RPBE gives Pb4V2O4(Se2O5)(SeO3)4 (Fdd2) (remark: it relaxed far from the starting structure) a V/N of 20 Å3/atom. As measured, it has a volume of 15.07 Å³/atom (296 K, diffraction). revPBE predicts that AlB2-type ThSi2 has a V/N of 21 Å3/atom. Measurements on it find a volume of 20.38 Å³/atom (diffraction). r²SCAN+D3 predicts that B33 ZrNi has a V/N of 16 Å3/atom. Experimentally, it has a volume of 16.65 Å³/atom (diffraction). LAK predicts that CoSn-type RhPb has a V/N of 23 Å3/atom. Measurements on it find a volume of 20.61 Å³/atom (diffraction). DFT-r2SCAN predicts that Ca12Al14O33 (I-4) has a V/N of 15 Å3/atom. HSE06+D3 gives Ru3Sn7 (Im-3m) a V/N of 20 Å3/atom. In the lab, it shows a volume of 20.46 Å³/atom (293 K, diffraction). DFT-r2SCAN predicts that FeCr2O4 (Fd-3m) has a V/N of 10 Å3/atom. Experimentally, it has a volume of 10.50 Å³/atom (diffraction). r²SCAN+D4 gives K3GdF6 (P21/c) a V/N of 19 Å3/atom. r²SCAN-L gives C15 NbCr2 a V/N of 14 Å3/atom. When it is measured, the volume is 14.13 Å³/atom (diffraction). vdW-DF3-opt2 gives Cu2CoSnS4 (I-42m) a V/N of 19 Å3/atom. In experiments on it, the volume is 19.63 Å³/atom (diffraction). optB88-vdW predicts that rock-salt CaO has a V/N of 14 Å3/atom. In the lab, it shows a volume of 13.97 Å³/atom (293 K, diffraction). B3LYP gives L12 CrPt3 a V/N of 16 Å3/atom. In experiments on it, the volume is 14.52 Å³/atom (diffraction). r²SCAN+rVV10 predicts that Ba2GaSe4 (P21/c) has a V/N of 30 Å3/atom. PET-OMATPES (a learned potential that was trained on r²SCAN), at its own relaxed structure and not DFT's gives zincochromite (ZnCr2O4) a V/N of 10 Å3/atom. When it is measured, the volume is 10.32 Å³/atom (298 K, diffraction). BLYP predicts that BaSi2O5 (Pnma) has a V/N of 16 Å3/atom. In experiments on it, the volume is 15.05 Å³/atom (diffraction). revPBE predicts that Cs2CdGe3Se8 (P212121) (remark: it relaxed far from the starting structure) has a V/N of 40 Å3/atom. In experiments on it, the volume is 31.10 Å³/atom (293 K, diffraction). r²SCAN0 gives gamma-TiAl a V/N of 16 Å3/atom. SCAN gives Na2MnGe2Se6 (I4/mcm) a V/N of 26 Å3/atom. In the lab, Na2MnGe2Se6 (I4/mcm) shows a volume of 26.19 Å³/atom (153 K, diffraction). BLYP gives Pd2ZrGa (Fm-3m) a V/N of 18 Å3/atom. PET-OMATPES (a learned potential that was trained on r²SCAN), at its own relaxed structure and not DFT's gives LuCo3 (R-3m) a V/N of 14 Å3/atom. revTPSS gives AuGa2 (Fm-3m) a V/N of 19 Å3/atom. Experimentally, it has a volume of 18.57 Å³/atom (diffraction). optB86b-vdW predicts that CeN (Fm-3m) has a V/N of 16 Å3/atom. As measured, it has a volume of 15.73 Å³/atom (diffraction). revPBE predicts that delta-Y2S3 (P21/m) has a V/N of 25 Å3/atom. When it is measured, the volume is 23.57 Å³/atom (293 K, diffraction). rVV10 gives Cs2AgF4 (Cmce) a V/N of 21 Å3/atom. Experiment gives Cs2AgF4 (I4/mmm) a volume of 21.27 Å³/atom (diffraction). AM05 gives NbPt3 (P21/m) a V/N of 15 Å3/atom. In experiments on it, the volume is 15.35 Å³/atom (diffraction). DFT-PBEsol predicts that B2 GdRh has a V/N of 20 Å3/atom. As measured, GdRh (Pm-3m) has a volume of 20.27 Å³/atom (diffraction). DFT-r2SCAN gives Ca5(BO3)3F (Cm) a V/N of 13 Å3/atom. In the lab, Ca5(BO3)3F (Cm) shows a volume of 12.59 Å³/atom (diffraction). r²SCANh gives Pd2ZrSn (Fm-3m) a V/N of 18 Å3/atom. r²SCAN+U gives orthorhombic YFeO3 a V/N of 11 Å3/atom. In experiments on it, the volume is 11.19 Å³/atom (diffraction). HSEsol gives Na2In2GeSe6 (Cc) a V/N of 29 Å3/atom. Experimentally, it has a volume of 28.33 Å³/atom (293 K, diffraction). PBE+U gives Ag2VI3O11 (Pbca) a V/N of 15 Å3/atom. optB86b-vdW predicts that ZrSiO4 (I41/amd) has a V/N of 11 Å3/atom. When ZrSiO4 (I41/amd) is measured, the volume is 10.90 Å³/atom (diffraction).